Simulation summary

half-Heusler LiMgBi, temperature: 300; Boltzmann equation in PET-MAD (on a structure that the potential relaxed and DFT didn't); mean LTC at 300 K (phonon Boltzmann equation, machine-learned force field): 9.50 W m-1 K-1; lattice contribution to the thermal conductivity at 300 K, maximum over all directions (Boltzmann transport, machine-learnt potential): 9.50 W m-1 K-1; smallest eigenvalue of κ_lat (ML potential, phonon BTE, T = 300 K): 9.50 W m-1 K-1; ratio of largest to smallest principal lattice thermal conductivity at 300 K from the phonon Boltzmann equation with a machine-learnt potential: 1.00; isotopically pure mean κL at 300 K (MLIP, BTE): 9.60 W m-1 K-1; mean relative phonon linewidth at 300 K (BTE, machine-learning potential): 1.7 %; vs measured: thermal conductivity = 5.2 W/(m K) (single crystal, 300 K, thermal transport on a homemade instrument)
tetragonal K1 Li1 S1 (P4/nmm, No. 129), temperature: 300; Boltzmann equation in PET-MAD (on a structure that the potential relaxed and DFT didn't); mean LTC at 300 K (phonon Boltzmann equation, machine-learned force field): 3.10 W m-1 K-1; lattice contribution to the thermal conductivity at 300 K, maximum over all directions (Boltzmann transport, machine-learnt potential): 3.50 W m-1 K-1; smallest eigenvalue of κ_lat (ML potential, phonon BTE, T = 300 K): 2.20 W m-1 K-1; ratio of largest to smallest principal lattice thermal conductivity at 300 K from the phonon Boltzmann equation with a machine-learnt potential: 1.62; isotopically pure mean κL at 300 K (MLIP, BTE): 3.10 W m-1 K-1; mean relative phonon linewidth at 300 K (BTE, machine-learning potential): 3.5 %